compound, space group, system, theory, remark, result, measured
MgCdSi2As4, I-4, +1.2% uniaxial strain along [110], DFT (PBEsol), without LO-TO splitting, highest zone-center phonon frequency 386 cm⁻¹, -
AuAlS₂, #84, -, MACE-MPA-0 (machine-learned potential), -, lowest optical phonon at the zone centre (negative if imaginary) 48.81 cm⁻¹, -
ZrAuIn, #63, -, mTASK, -, density of states within about 0.2 eV of the Fermi level 0.368 states/eV per atom, -
VCu, #221, -, MS1, -, formation energy 0.22 eV per atom, -
Mg₂Sc₂Ag₃, #166, -, HSE06 hybrid DFT, -, density of states within about 0.2 eV of the Fermi level 0.431 states/eV per atom, -
WAl3, Pm-3m, -, DFT (PBEsol), without LO-TO splitting, highest zone-center phonon frequency 351 cm⁻¹, -
BaSe₃, #113, +1.2% uniaxial strain along [100], DFT (PBEsol), -, lowest optical phonon at the zone centre (negative if imaginary) 58.00 cm⁻¹; mean lattice thermal conductivity at 300 K 1.085 W/(m K); lattice thermal conductivity across the c axis at 300 K 1.081 W/(m K); lattice thermal conductivity along the c axis at 300 K 1.093 W/(m K); mean lattice thermal conductivity at 300 K with a single isotope of each element 1.092 W/(m K), "unstrained BaSe3 (P-421m): thermal conductivity = 1.07 W/(m K) (polycrystal, 295 K, total thermal conductivity of a semiconductor)"
ordered AlP₀.₁₂₅As₀.₃₇₅Sb₀.₅, #160, -, MS0, -, computed smallest direct gap 1.022 eV, -
Ti₅Pt₃, #115, -, BLYP, -, density of states within about 0.2 eV of the Fermi level 0.768 states/eV per atom, -
Pb₂Bi₂STe₄, #160, -, MN15, -, computed band gap 1.55 eV, -
ordered LuGaPSb₀.₅As₀.₅, #3, on the lattice of In2Ga2P2SbAs, r2SCAN meta-GGA, -, mean distance to the nearest neighbour 2.467 Å; mean distance from the Lu site to its 4 nearest neighbours 2.667 Å, -
Hf₂RhCu₃, #99, at 8 GPa, r2SCAN meta-GGA, -, lattice constant a 3.264 Å; lattice constant c 8.177 Å; density 12.40 g/cm³; mean distance to the nearest neighbour 2.642 Å; shortest distance from Cu to its first shell of neighbours 2.604 Å; longest distance from Cu to its first shell of neighbours 2.843 Å, -
CrIr₃, #221, -, optB88-vdW, without LO-TO splitting, highest zone-center phonon frequency 175 cm⁻¹, -
ScAgSi, P-6m2, -, MACE-MPA-0 (machine-learned potential), -, formation energy -0.44 eV per atom, -
SiC, Pnnm, at 6 GPa, r2SCAN meta-GGA, -, lowest optical phonon at the zone centre (negative if imaginary) 199.7 cm⁻¹, -
SrMg₅As₄, #164, -, DFT (PBEsol), -, formation energy -0.78 eV per atom, -